formula & symmetry & system & observed & functional & remark & result \\
\hline
calcium diazenide & I4/mmm & using the SrN$_{2}$ cell parameters & - & r²SCAN & - & mean nearest-neighbour distance 1.672 angstrom; average Ca-site bond length (10 nearest neighbors) 2.713 angstrom \\
Y$_{3}$Co$_{2}$Ga & P4/mmm & under biaxial strain of -2.25% in the (001) plane & - & r²SCAN & without LO-TO splitting & maximum zone-center phonon frequency (no LO-TO splitting) 188 cm⁻¹ \\
CdI2-type silicon disulfide & P$\bar{3}$m1 & - & SiS2 (bulk chain structure of edge-sharing tetrahedra, Ibam): highest zone-centre phonon = 630 cm⁻¹ (Raman) & r²SCAN+D3(BJ) & without LO-TO splitting & maximum zone-center phonon frequency (no LO-TO splitting) 579 cm⁻¹ \\
ordered Ga$_{0.6}$Al$_{0.4}$P$_{0.2}$As$_{0.8}$ & R3m & under uniaxial strain of -0.8% in the [11$\bar{2}$0] direction & - & HSE & without LO-TO splitting & maximum zone-center phonon frequency (no LO-TO splitting) 390 cm⁻¹ \\
ordered LiIn$_{0.5}$Ga$_{0.5}$Se$_{2}$ & I$\bar{4}$ & P = 3 GPa & - & r²SCAN & - & static dielectric constant 8.0 \\
RhCoAl$_{2}$ & Fm$\bar{3}$m & - & - & LDA & - & c$_{44}$ 130.2 GPa; VRH Poisson's ratio 0.291; v$_{L}$ (polycrystal) 6.870 km s⁻¹; aggregate shear-wave velocity V$_{S}$ 3.728 km s⁻¹; Θ$_{D}$ (elastic) 540.9 K \\
TeSe$_{3}$O$_{8}$ & C2 & - & - & MS-B86bl & - & heat of formation -0.63 eV/atom \\
Cs2Ba2AsSb & P4mm & - & - & GGA-PBEsol & - & highest zone-center phonon frequency of the computed cell 122.3 cm⁻¹ \\
cesium hexachloroniobate(V) & R$\bar{3}$ & - & - & r²SCAN & doubtful: two programs disagree under PBEsol & cell volume per atom 30.0 Å3/atom \\
Hg$_{2}$GeTe$_{4}$ & I$\bar{4}$ & - & - & vdW-DF3-opt2 & - & heat of formation -0.06 eV/atom \\
ordered In$_{0.4}$Ga$_{0.4}$Al$_{0.2}$As & R3m & - & - & r²SCAN & - & lowest zone-center optical phonon frequency (negative if imaginary) 36.17 cm⁻¹ \\
zinc-blende CdSe & F-43m & -3% biaxial strain in the (110) plane, other dimensions held & - & LDA & - & lowest zone-center optical phonon frequency (negative if imaginary) 194.8 cm⁻¹ \\
ordered Sr$_{0.5}$Ca$_{1.5}$PbSnO$_{6}$ & P1 & - & - & r²SCAN & - & static dielectric constant 20.5 \\
Hf4N & Pm-3m & - & - & SCAN+rVV10 & - & N(E) within ~0.2 eV of E$_{F}$ 0.815 states/eV per atom \\
NaSbSe$_{2}$ & R$\bar{3}$m & using the NaGdSe$_{2}$ cell parameters & unstrained NaSbSe2 (Fm-3m): band gap = 1.3 eV (298 K, approximate) & r²SCAN50 & - & calculated electronic band gap 2.84 eV \\
BeCd$_{2}$O$_{3}$ & Imm2 & - & - & MACE-MPA-0+D3(BJ) (machine-learned potential) & - & lowest zone-center optical phonon frequency (negative if imaginary) 67.03 cm⁻¹ \\
CuPt-ordered Ga$_{0.5}$Al$_{0.5}$As & - & - & Ga0.5Al0.5As (alloy, F-43m): thermal conductivity = 11 W/(m K) (alloy) & PET-MAD-S 1.6 (machine-learned potential) & - & average lattice thermal conductivity at room temperature 40.39 W/mK; lattice thermal conductivity perpendicular to the c axis at room temperature 42.71 W/mK; phonon thermal conductivity along the c-axis at room temperature 35.75 W/mK; direction-averaged lattice contribution to the thermal conductivity at room temperature with every element isotopically pure 41.11 W/mK \\
BeZn$_{2}$STe$_{2}$ & P6$_{3}$mc & under biaxial strain of -3% in the (11$\bar{2}$0) plane & - & HSE12s & - & calculated minimum direct band gap 1.452 eV \\
ordered Hf$_{0.5}$Ti$_{0.5}$In$_{0.5}$Al$_{0.5}$ & P4mm & - & - & GGA-PBEsol & - & electrical resistivity at 300 K 21.9 μΩ·cm \\
FeIn$_{2}$Si & P6$_{3}$/mmc & - & - & HSE & doubtful: it relaxed to a cell whose proportions differ from the given one's by over 8% & lowest zone-center optical phonon frequency (negative if imaginary) -363.2 cm⁻¹ \\
Nb2CSb & R-3m & - & - & LDA & - & N(E) within ~0.2 eV of E$_{F}$ 0.679 states/eV per atom; average v$_{F}$ 4.374 10⁵ m/s \\
ordered In$_{0.5}$Al$_{0.5}$Sb & P3m1 & - & - & GGA-PBEsol & without LO-TO splitting & maximum zone-center phonon frequency (no LO-TO splitting) 305 cm⁻¹ \\
SrPtO$_{3}$ & Cmcm & - & - & LDA & - & electron effective mass 1.22 mₑ \\
anticotunnite lithium oxide & - & under uniaxial strain of -0.5% in the [010] direction & unstrained Li2O (Fm-3m): refractive index = 1.644 (at 589.3 nm, 293 K) & HSE06+BSE & - & lowest direct exciton binding energy 0.958 eV; spectral position of the lowest-energy bright exciton 6.601 eV; refractive index at 589 nm including excitonic effects 1.808 \\